First-principles data

We ran DFT (r2SCAN) on As1 Bi2 Nb1 O8 (space group I-4, no. 82) and found that its heat of formation is -1.86 eV per atom.
We ran DFT (r2SCAN) on Au2 Li1 Sc1 (space group Fm-3m, no. 225) and found that its mass density is 10.63 g/cm3, its decomposition energy (negative if stable) is 8 meV/atom, its cohesive energy is 3.83 eV per atom and its density of states at the Fermi level is 0.60 per eV per atom.
We ran DFT (r2SCAN) on RbNa3Mg4F12 (space group Pmn21) and found that its mass density is 3.34 g/cm3 and its cohesive energy is 4.56 eV per atom.
We ran DFT (PBEsol) on orthorhombic perovskite RbNbO3 and found that its mass density is 5.59 g/cm3.
We ran r2SCAN+rVV10 on Hg2 O4 Si1 (space group Fddd, no. 70) and found that its me* is 0.43 m0.
We ran r2SCAN+rVV10 on Rb7NaZn2O6 (space group P-1) and found that its calculated Kane parameter Ep for the transition across the lowest direct bandgap is 0.77 eV.
We ran r2SCAN+rVV10 on K2MgMo2O8·2H2O (space group P-1, no. 2) and found that its heat of formation is -2.01 eV per atom.
When sulvanite Cu3NbSe4 (space group P-43m) is calculated with DD-r2SCANH with spin-orbit coupling, the calculated band-gap energy is 2.47 eV. Experimentally, it has a band gap of 2.13 eV (optical).
When C4 Ca3 Li1 (space group Immm, no. 71) is calculated with DFT (r2SCAN), the mass density is 2.30 g/cm3, the decomposition energy (negative if stable) is 140 meV/atom, the cohesive energy is 4.88 eV per atom and the density of states at the Fermi level is 0.44 per eV per atom.
When Cl5 Sn2 Tl1 (space group I4/mcm, no. 140) is calculated with r2SCAN+rVV10, the average volume per atom is 27.1 Å³ per atom.
We ran DFT (r2SCAN) on Bi1 Pd1 S1 (space group P213, no. 198) and found that its total magnetic moment per atom is 0.00 μ_B/atom.
When TaNS (space group Pmmn) is calculated with hybrid DFT (HSE06), the calculated band-gap energy is 1.61 eV.
When B1 C1 N1 (space group P3m1, no. 156) is calculated with DFT (r2SCAN) (remark: without LO-TO splitting), the highest Γ-point phonon frequency is 1274 cm-1.
We ran DFT (r2SCAN) on Bi1 O6 Sr2 Ta1 (space group C2/m, no. 12) and found that its calculated band-gap energy is 2.71 eV.
We ran DFT (r2SCAN) on As1 Ba8 Pt3 (space group P-3m1, no. 164) and found that its total magnetic moment per atom is 0.00 μ_B/atom.
We ran DFT (r2SCAN) on Nb1 P1 S1 (space group Immm, no. 71) and found that its mass density is 5.28 g/cm3, its decomposition energy (negative if stable) is 41 meV/atom, its cohesive energy is 5.21 eV per atom and its density of states at the Fermi level is 0.47 per eV per atom. In experiments on it, the density is 5.29 g/cm³ (powder).